First-principles data

LuPO4 (space group R-3c, rhombohedral), spin polarization neglected; r²SCAN; heat of formation: -3.14 eV per atom; vs experiment: LuPO4 (I41/amd): formation enthalpy = -1956 kJ/mol (powder, 298.15 K, oxide-melt solution calorimetry)
CaZnPF (space group P4/nmm); HSE; heat of formation: -1.99 eV per atom
LiMoO3 (lithium molybdenum oxide) (space group R3c, rhombohedral); GGA-PBEsol; heat of formation: -2.10 eV per atom
intermetallic Mg2PdGa (space group Fm-3m, cubic); GGA-PBEsol; heat of formation: -0.41 eV per atom